| Compound | Space group | Method | Remark | Result | experimental value |
|---|---|---|---|---|---|
| monoclinic Al2Ga2BeO7 | P21 | DFT (r2SCAN) | - | theoretical minimum vertical gap between the valence and conduction bands 5.00 eV | - |
| monoclinic Sn3In8Zn4MoP15O | Pm | DFT (r2SCAN) | the magnetic order is undecided | largest local moment 0.49 Bohr magnetons; saturation magnetisation μ_0M_s 0.02 T; energy of the lowest non-ferromagnetic order relative to the ferromagnetic state 1 meV per magnetic atom | - |
| triclinic Hf3In4O12 | P-1 | hybrid DFT (HSE06) | - | net magnetic moment μ 0.00 μB/atom | - |
| Bi2OS2 | Pnma | hybrid DFT (HSE06) | - | theoretical electronic band gap 1.94 eV | Bi2OS2 (tetragonal layered, CeOBiS2 type, P4/nmm): band gap = 0.99 eV (powder, diffuse reflectance) |
| trigonal SnGaCo2Ge | P3m1 | DFT (r2SCAN) | - | net magnetic moment μ 0.00 μB/atom | - |
| cubic NiV6Ge(201) slab | Pm-3 | DFT-PBEsol | - | surface formation energy 2.64 J/m2 | - |
| monoclinic V8Ni2O15 | C2/c | DFT (r2SCAN) | - | net magnetic moment μ 0.40 μB/atom | - |
| trigonal AlBe3AsTe3 | P3m1 | hybrid DFT (HSE06) | - | theoretical minimum vertical gap between the valence and conduction bands 2.78 eV | - |
| orthorhombic Al3GaMn2B2 | Pmmn | DFT (r2SCAN) | - | formation enthalpy -0.19 eV per atom | - |
| tetragonal Ni2WTa3N | P4mm | DFT (r2SCAN) | - | mean atomic volume 13.6 Å³/atom | - |
| tetragonal Zr3GeO8 | I-42m | DFT (r2SCAN) | - | bulk elastic modulus 219 GPa | - |
| monoclinic ScMg2SbN4 | C2/c | r²SCAN+rVV10 | - | formation enthalpy -0.99 eV per atom | - |
| Hf3OsSi3 | Cmcm | DFT (r2SCAN) | - | crystallographic density Dx 11.66 g cm⁻³; energy relative to the most stable decomposition products 28 meV/atom; cohesive energy of the solid 6.74 eV per atom; electronic density of states at the Fermi level N(EF) 0.48 per eV per atom | - |
| pyrochlore-type Zr2La2O7(211) slab | - | DFT (r2SCAN) | - | surface formation energy 1.74 J/m2 | - |
| tetragonal InKTe2 | I-42d | r²SCAN+rVV10 | - | mean atomic volume 38.9 Å³/atom | InKTe2 (I4/mcm): volume = 33.78 Å³/atom (296 K, diffraction) |
| LiDyO2 | P21/c | DD-RSH-CAM | 4f levels left out | theoretical electronic band gap 7.27 eV | - |